formula	symmetry	system	theory	remark	calculated smallest direct gap [eV]	experiment
AuCa2N	Fm-3m	-	HSE06@PBE	-	1.059	-
CsBi	P21/c	+4.5% shear strain between [001] and [010]	DFT-PBE	doubtful: the cell may not be fully relaxed	0.310	-
cubic perovskite cesium tin bromide	-	(110) in-plane biaxial strain of +1%	GW (G0W0 from PBEsol)	-	1.158	-
paraelectric lithium niobate	-	-	WC	-	2.543	LiNbO3 (R3c): smallest direct gap = 3.9 eV (single crystal, 298 K, direct transition)
orthorhombic tridymite (silica)	C222_1	uniaxial strain ∥ [010]: +1.5%	revPBE+D3(BJ)	-	5.982	unstrained SiO2 (P42/mnm): optical gap = 8.75 eV (single crystal, 290 K, optical absorption threshold)
3R-MoSe2	R3m	-0.75% biaxial strain in the (0001) plane	rev-vdW-DF2	-	1.508	unstrained MoSe2 (2H, P63/mmc): smallest direct gap = 1.69 eV (single crystal, 77 K, A exciton series limit, E perpendicular to c, exciton absorption series)
MgBr2	P63/mmc	-	PBEsol+D3(BJ)	-	2.722	MgBr2 (P-3m1): band gap = 8.2 eV
Al2LaO6Yb	P-3m1	at 10 GPa	DFT-HSE06	4f levels left out	5.826	-